Within OFR2, CdSn3O4 in I4mm (remark: doubtful: it includes the strain energy of another functional's geometry) is found to have a formation enthalpy of -1.20 eV atom⁻¹.
Zr2InN in P63/mmc (-0.8% biaxial strain in the (0001) plane) was studied in HSE06 hybrid DFT, where its electronic DOS in a window of about ±0.2 eV centered on the Fermi energy equals 0.334 states/eV per atom, its elastic strain energy equals 1.778 meV/atom and its average of the two in-plane principal stresses (tension taken as positive) equals -2.049 GPa.
Mn4Co3Fe in P4/mmm was studied in r2SCAN meta-GGA (remark: doubtful), where its elastic modulus C13 equals 116.0 GPa, its elastic modulus C33 equals 254.9 GPa, its elastic modulus C44 equals 127.2 GPa, its highest spin magnetic moment among all atomic sites equals 3.243 μ_B, its orbital contribution to the magnetic moment of the most magnetic element equals 0.008 μ_B and its isotropic Poisson ratio (VRH) equals 0.243.
Within vdW-DF-cx, SiHBr3 in P63 (at 2 GPa) is found to have a cell volume per atom of 24.8 Å^3/atom.
Within PET-OMat-S (machine-learned potential), OsPd8 in I4/mmm is found to have a lowest optical phonon frequency at Γ (imaginary shown as negative) of 99.20 cm⁻¹.
Within DFT (PBEsol), TaAsP in P2/c is found to have a formation enthalpy of -0.63 eV atom⁻¹.
Li4Sr4As3P in Pm (at 2 GPa) was studied in HSE03, where its theoretical smallest direct gap equals 1.497 eV.
Within HSEsol+SOC, PbSnZnSe3 in I4mm is found to have a cell volume per atom of 25.1 Å^3/atom.
Within HSE06 hybrid DFT, Zn2BiSbO6 in R-3 is found to have a theoretical smallest direct gap of 3.666 eV and a median optical transition energy E_med of 8.291 eV.
Within HSE06+BSE, Mg2TiSiN4 in Pmn21 (+1.5% biaxial strain in the (001) plane) is found to have an exciton binding energy (lowest direct state) of 0.624 eV and an index of refraction at 589 nm (excitons included) of 2.423.
Within DFT (PBEsol), cubic PbTiO3 in Pm-3m is found to have a cell volume per atom of 12.1 Å^3/atom. Measurements on PbTiO3 (P4mm) find a volume of 12.63 Å³/atom (diffraction).
HgCd2SnS4 in Cmmm was studied in TASK, where its theoretical energy band gap equals 0.00 eV.
LiAlSe2 in I-42d was studied in TASK, where its theoretical energy band gap equals 4.68 eV. In experiments on LiAlSe2 (Pna21), the band gap is 3.6 eV (powder, optical band gap).
Within r2SCAN meta-GGA, SnCdZn2O4 in P3m1 is found to have a formation enthalpy of -1.28 eV atom⁻¹.
Ba3HfZr2As6 in C2/m was studied in DFT-LDA, where its electronic DOS in a window of about ±0.4 eV centered on the Fermi energy equals 0.233 states/eV per atom.
Within PET-MAD-S 1.6+D3(BJ) (machine-learned potential), Ga3AlSe3S in P3m1 is found to have a formation enthalpy of -0.75 eV atom⁻¹.
Within DFT (PBEsol), Ag2SiSe3 in Cc is found to have an electron band mass of 0.08 m0.
ZnGeN2 in R3m was studied in DFT (PBEsol), where its formation enthalpy equals -0.12 eV atom⁻¹.
akimotoite (MgSiO3) in R-3 was studied in r2SCAN meta-GGA (remark: doubtful), where its harmonic mean of the directional hole effective masses equals 2.342 m0.
Within HSE03, VZr3Se5Te3 in P3m1 is found to have a highest spin magnetic moment among all atomic sites of 1.921 μ_B.
Within rVV10, C12H4F4Cl2Se2 in P-1 (-1.5% uniaxial strain along [010], other dimensions held) (remark: doubtful) is found to have a harmonic mean of the directional hole effective masses of 1.088 m0.
Within OFR2, YCo2Si2 in I4/mmm is found to have an electronic DOS in a window of about ±0.2 eV centered on the Fermi energy of 0.523 states/eV per atom.
Within HSE06 hybrid DFT, La5YAs6 in C2/m is found to have an electronic DOS in a window of about ±0.4 eV centered on the Fermi energy of 0.059 states/eV per atom.
Within DFT (PBEsol), Co3PtCu2 in Amm2 is found to have a formation enthalpy of 0.06 eV atom⁻¹.
Within PET-OMat-S (machine-learned potential), Y2ScZn6Al6 in Fmmm is found to have a bulk elastic modulus of 80 GPa.
Within DFT (PBEsol), VCrPt6 in P4/mmm (+1.5% biaxial strain in the (001) plane, other dimensions held) is found to have a net magnetization of 0.49 μB/atom.
Ti5Co3 in P4/mmm was studied in r2SCAN meta-GGA, where its length of lattice vector a equals 2.992 Å, its c lattice constant equals 12.68 Å, its ρ_calc equals 6.088 g/cm³, its average nearest-neighbor distance ⟨dNN⟩ equals 2.591 Å, its min. Co–1NN distance equals 2.581 Å and its distance from Co to its farthest first-shell neighbor equals 2.992 Å.
Cs2RbFeF6 in I4/m was studied in HSE06 hybrid DFT, where its highest spin magnetic moment among all atomic sites equals 4.344 μ_B.
C4H4I2HgN2 in C2/c was studied in r2SCAN+D3(BJ), where its theoretical smallest direct gap equals 2.140 eV.
C9H5N in P-1 (at 2 GPa) was studied in GW (G0W0 from r2SCAN), where its theoretical smallest direct gap equals 4.965 eV.
Within PET-OMat-S (machine-learned potential), CdHgSi2P4 in I-4 is found to have a bulk elastic modulus of 75 GPa.
PdSi in C2/m was studied in PET-OMAD-S (machine-learned potential), where its polycrystalline shear modulus in the Voigt-Reuss-Hill approximation equals 32.69 GPa, its Hill Young's modulus EH equals 91.60 GPa, its isotropic Poisson ratio (VRH) equals 0.401, its longitudinal wave speed cL in a polycrystal equals 5.143 km/s, its transverse elastic wave velocity in the polycrystal equals 2.091 km/s and its elastic-constant Debye temperature TD equals 286.2 K.